Computed values

1. BaLa2In2S7 in No. 55: BLYP E_f -1.58 eV per atom
2. indium monobromide in No. 63: HSE06 E_f -0.72 eV per atom [experimental value: formation enthalpy -41.9 kcal/mol, or -0.908 eV/atom (298 K)]
3. BaCu2GeS4 in No. 152: r2SCANh E_f -1.01 eV per atom
4. Fe2VSn in Fm-3m: r2SCAN+D4 E_f 0.02 eV per atom
5. spinel CdCr2S4 in Fd-3m: HSEsol E_f -1.03 eV per atom
6. gadolinium ferrite in No. 62: r2SCAN+rVV10 E_f -2.82 eV per atom [experimental value: formation enthalpy -1360 kJ/mol, or -2.82 eV/atom (298.15 K, solid-state electrochemical cells and DSC)]
7. Ba3Gd2P4S16 in No. 60: B3LYP E_f -1.34 eV per atom
8. antimony arsenide in No. 160: revPBE E_f 0.03 eV per atom